PdNiGeSi (Pmn21) / GGA-PBE / longest Pd bond length in the first coordination shell 2.958 angstrom
CrB-type vanadium monoboride, +0.75% (001) biaxial strain / GGA-PBE / computed bandgap 0.00 eV [measured: unstrained VB (Cmcm): band gap = 0 eV (metallic, no gap)]
trigonal NbS₂ (niobium(IV) sulfide) (P3̄m1), lattice fixed to that of PtS₂ / PBE+D3(BJ) / ⟨d_NN⟩ 2.468 angstrom / mean bond length between the Nb site and its 6 nearest neighbours 2.468 angstrom
SnZrSe4 (I-4), +2% biaxial strain in the (001) plane / GGA-PBE / CBM effective mass 0.70 m₀
trigonal Pb₂CGe (P3m1) / GGA-PBEsol (remark: doubtful) / electronic DOS in a window of about ±0.2 eV centered on the Fermi energy 0.345 states/eV per atom / mean Fermi speed 4.345 10⁵ m/s
Cu4In3GaO8 (P-3m1), +1.5% biaxial strain in the (0001) plane / GGA-PBEsol / lattice strain perpendicular to the (0001) planes -0.891 %
MoAu7 (Im-3m) / revPBE / formation energy per atom 0.26 eV per atom
cubic Cs₂PbF₆ (Fm3̄m), lattice fixed to that of Cs₂GeF₆ / PBE+D3 / isotropic shear modulus μ (Hill approximation) 8.15 GPa / Young's modulus E in the Hill approximation 22.14 GPa / elastic constant C11 34.81 GPa / elastic constant C12 21.41 GPa / elastic constant C44 9.30 GPa
monoclinic Zr₂N₂O (P2₁/m), +1.5% (001) biaxial strain / GGA-PBE / longest Zr bond length in the first coordination shell 2.397 angstrom / lattice strain perpendicular to the (001) planes -1.179 %
tetragonal HfZrGe₂O₈ (I4̄), -1.5% (001) biaxial strain / SevenNet-0 (machine-learned potential) / cell volume per atom 10.5 A^3/atom
hexagonal MnNBr (P6̄m2), lattice fixed to that of ReNBr / r²SCAN / electronic DOS in a window of about ±0.2 eV centered on the Fermi energy 0.442 states/eV per atom / DOS spin polarization near E_F 5.74 % / maximum local spin moment 4.096 μ_B
orthorhombic Fe₂Ru₃Ni₃ (Pmmm), +2.4% strain along [010], no Poisson relaxation / r²SCAN / electronic DOS in a window of about ±0.2 eV centered on the Fermi energy 0.808 states/eV per atom / DOS spin polarization near E_F -5.93 % / maximum local spin moment 2.945 μ_B
rhombohedral Li₂HCl (R3̄m) / PBE0@PBE / computed direct gap E_g,dir 5.797 eV
cubic CaNdZnTaO₆ (F4̄3m) / GGA-PBE / calculated density 6.856 g/cc / ⟨d_NN⟩ 2.146 angstrom / lattice parameter a 7.991 angstrom / mean bond length between the Ca site and its 12 nearest neighbours 2.825 angstrom
K2S3 (Cmc21) / GGA-PBE / cell volume per atom 27.7 A^3/atom [measured: volume = 27.08 Å³/atom (diffraction)]
tetragonal BaPbTi₂O₆ (P4/mmm) / MACE-MPA-0+D3(BJ) (machine-learned potential) / cell volume per atom 12.6 A^3/atom
trigonal WTaS₃Se (P3m1), lattice fixed to that of WReS₃Se / PBE+D3(BJ) / ⟨d_NN⟩ 2.436 angstrom / mean bond length between the Ta site and its 6 nearest neighbours 2.491 angstrom
trigonal NbMoS₄ (P3̄m1), +1.6% (0001) biaxial strain / r2SCAN+rVV10 / computed bandgap 0.00 eV
Mg2CdZnTe4 (P3m1), P3m1 order with 40% unlike pairs / r²SCAN / computed bandgap 1.68 eV
cubic Si₄Ge₃C (P4̄3m) / revPBE / electronic density of states at the Fermi level N(E_F) 0.057 states/eV per atom
tetragonal Li₂SrSnS₄ (I4̄2m), at a pressure of 3 GPa / HSE06@PBE / computed direct gap E_g,dir 3.589 eV [measured: Li2SrSnS4 (I-42m) at ambient pressure: band gap = 3.1 eV (powder, optical absorption edge)]
ice VIII (dihydrogen monoxide), +0.5% (001) biaxial strain / PBE+D3(BJ) / lattice parameter a 4.723 angstrom / unit cell dimension c 6.754 angstrom / calculated density 1.588 g/cc / ⟨d_NN⟩ 0.991 angstrom / lattice strain perpendicular to the (001) planes -0.197 % [measured: H2O (ice VIII, I41/amd): a = 4.8, c = 6.99 Å (110 K, metastable at atmospheric pressure), density = 1.5 g/cm³ (98 K, high-pressure phase held at 1 atm, cell described as cubic)]
rhombohedral InGa₄P₃As₂ (R3m), uniaxial strain ∥ [0001]: +3% / GGA-PBE / mean transverse strain ε_trans -0.509 %
orthorhombic CsRbVF₇ (Pmmn) / PBE+U / cell volume per atom 19.6 A^3/atom